K2SiO3 (#14)
functional: B3LYP
remark: it relaxed far from the starting structure
calculated direct band gap: 5.56 eV

B1 LiF
functional: vdW-DF-cx
TO phonon frequency at Γ: 313 cm-1
observed: zone-centre TO phonon = 307 cm⁻¹ (cubic)

TeCl4 (#15)
functional: RPBE
remark: it relaxed far from the starting structure
lattice parameter a: 19.349 Å
unit-cell parameter b: 11.237 Å
lattice constant c: 18.284 Å
lattice parameter β: 111.62 degrees

vulcanite CuTe (#59)
functional: r2SCAN+rVV10
formation energy from the elements: -0.07 eV atom⁻¹
observed: formation enthalpy = -6 kcal/mol (298 K)

roquesite (CuInS2)
functional: PBE0
calculated band-gap energy: 1.94 eV
observed: band gap = 1.55 eV (chalcopyrite, single crystal, 4.2 K, photoluminescence)

naquite (FeSi)
functional: r2SCAN+rVV10
remark: without LO-TO splitting
top zone-centre optical mode: 463 cm-1
observed: highest zone-centre phonon = 454 cm⁻¹ (cubic B20, single crystal, 4 K, far-infrared reflectivity)

1T-PtS2 (P-3m1), on the r2SCAN+rVV10 structure
functional: CAM-B3LYP
calculated direct band gap: 4.19 eV

ErAu (Pm-3m)
functional: DFT (PBE)
average volume per atom: 22.7 Å^3/atom
observed: volume = 22.08 Å³/atom (diffraction)

α-Li2O
functional: r2SCAN0
average volume per atom: 7.8 Å^3/atom
observed: volume = 8.23 Å³/atom (diffraction)

MnSO4 (Cmcm)
functional: DFT (PBE)
lattice parameter a: 5.332 Å
unit-cell parameter b: 8.195 Å
lattice constant c: 6.920 Å
observed: a = 5.267, b = 8.046, c = 6.848 Å (diffraction, on the paper's own axes)

half-Heusler HoNiSb
functional: MS2
lattice parameter a: 6.239 Å
observed: a = 6.262 Å (MgAgAs type (half-Heusler))

ZnAs (#61)
functional: PBE+D3
average volume per atom: 19.1 Å^3/atom
observed: volume = 19.46 Å³/atom (100 K, diffraction)

MgCr2O4 (#227)
functional: rVV10
average volume per atom: 10.6 Å^3/atom
observed: volume = 10.32 Å³/atom (293 K, diffraction)

fergusonite LaNbO4
functional: r2SCAN+D3
static k value: 23.5
observed: static permittivity = 19.3 (ceramic, at microwave frequency)

brownmillerite-type Ca2Fe2O5
functional: BEEF-vdW
B_0: 115 GPa

GdAg2 (#139)
functional: r2SCAN+D4
formation energy from the elements: -0.24 eV atom⁻¹

Cs2Ba3(P2O7)2 (#19)
functional: HSE06 hybrid DFT
lattice parameter a: 9.004 Å
unit-cell parameter b: 9.775 Å
lattice constant c: 18.827 Å
observed: a = 9.017, b = 9.606, c = 18.689 Å (296 K, diffraction, on the paper's own axes)

Hg3Se2Br2 (#12)
functional: MS2
formation energy from the elements: -0.36 eV atom⁻¹

RbC8 (#70)
functional: vdW-DF3-opt2
lattice parameter a: 4.959 Å
unit-cell parameter b: 8.590 Å
lattice constant c: 22.398 Å
observed: a = 4.95, c = 22.78 Å (on the paper's own axes)

Ti2SnC MAX phase
functional: DFT (PBEsol)
B_0: 149 GPa
observed: bulk modulus = 152 GPa (MAX phase)

corundum-type Ti2O3
functional: DFT (PBE)
formation energy from the elements: -2.89 eV atom⁻¹
observed: formation enthalpy = -367 kcal/mol (298 K)

Ruddlesden–Popper Sr3Ti2O7 (#139)
functional: HSE06 hybrid DFT
formation energy from the elements: -3.22 eV atom⁻¹

chalcostibite CuSbS2
functional: r2SCAN meta-GGA
lattice parameter a: 6.083 Å
unit-cell parameter b: 3.791 Å
lattice constant c: 14.562 Å
observed: a = 6.021, b = 3.802, c = 14.501 Å (orthorhombic chalcostibite, powder XRD, on the paper's own axes)

Li2EuGeS4 (I-42m), on the r2SCAN structure
functional: CAM-B3LYP
calculated band-gap energy: 5.23 eV
observed: optical gap = 2.54 eV (reported as an indirect gap, at an unstated temperature)

celestine (SrSO4) (#62)
functional: DFT (PBEsol)
calculated direct band gap: 6.13 eV

buetschliite (K2Ca(CO3)2)
functional: revPBE+D3
formation energy from the elements: -2.04 eV atom⁻¹

PrFe4P12 (#204)
functional: HSE06+D3
remark: 4f moments left out
magnetic moment: 0.03 Bohr magnetons per atom

clinopyroxene CaMgSi2O6
functional: MS2
aggregate shear modulus: 72.0 GPa
E (polycrystalline average): 179 GPa
ν (polycrystalline): 0.240
elastic stiffness coefficient c11: 212 GPa
elastic stiffness coefficient c12: 75.3 GPa
elastic stiffness coefficient c13: 60.1 GPa
observed: shear modulus = 63.7 GPa (diopside, 298 K, average over crystal directions), Young's modulus = 165 GPa (diopside, polycrystal, quasi-isotropic average), Poisson's ratio = 0.26 (diopside, isotropic mean value for mineral)

Sn4As3 (#166)
functional: PBE0
lattice parameter a: 4.091 Å
lattice constant c: 37.147 Å
observed: a = 4.09, c = 36.06 Å (laitakarite type)

rock-salt ZrN (Fm-3m)
functional: DFT-LDA
aggregate shear modulus: 167 GPa
E (polycrystalline average): 418 GPa
ν (polycrystalline): 0.256
elastic stiffness coefficient c11: 622 GPa
elastic stiffness coefficient c12: 117 GPa
elastic stiffness coefficient c13: 117 GPa
observed: shear modulus = 159 GPa (NaCl type), Young's modulus = 510 GPa (fcc), Poisson's ratio = 0.25, C11 = 471 GPa (rock salt), C12 = 88 GPa (rock salt)

C15 YIr2 (Fd-3m)
functional: r2SCAN+rVV10, corrected for spin-orbit coupling
formation energy from the elements: -0.86 eV atom⁻¹
observed: formation enthalpy = -178 kJ/mol, or -0.616 eV per atom (give or take 0.029, by direct-synthesis calorimetry)

RbInS2 (#15)
functional: vdW-DF3-opt2
formation energy from the elements: -1.01 eV atom⁻¹